Benchmark for CaNiIn4 (Cmcm)

Volume: measured: 22.13 Å³/atom (diffraction) | calculated: PET-OMat-S (machine-learned potential) 23.07 Å³/atom; PBE 23.09 Å³/atom; PBEsol 21.83 Å³/atom; r2SCAN+rVV10 21.99 Å³/atom; r²SCAN 22.37 Å³/atom